DFT results

Compound & Space group & Case & Functional & Result & measured \\
\hline
tetragonal ordered BaMg₂In₀.₅Ga₁.₅ & P4̄m2 & substitutional germanium on the indium site, 1 in 4 & r²SCAN & density of states within about 0.4 eV of the Fermi level 0.588 states/eV per atom & - \\
rhombohedral Co₈NbHf₂Sc & R3m & substitutional palladium on the cobalt site (site 2 of 4), 1 in 24 & r²SCAN & density of states within about 0.4 eV of the Fermi level 1.218 states/eV per atom & - \\
tetragonal dicobalt boride & I4/mcm & - & PBEsol & density of states within about 0.4 eV of the Fermi level 1.073 states/eV per atom; spin polarisation near the Fermi level -47.35 %; largest spin moment on one atom 0.916 μB & ordered moment = 0.8 μB (tetragonal CuAl2-type, for Co) \\
SrY3In4 & P4/mmm & - & r2SCAN-L & density of states within about 0.4 eV of the Fermi level 0.588 states/eV per atom & - \\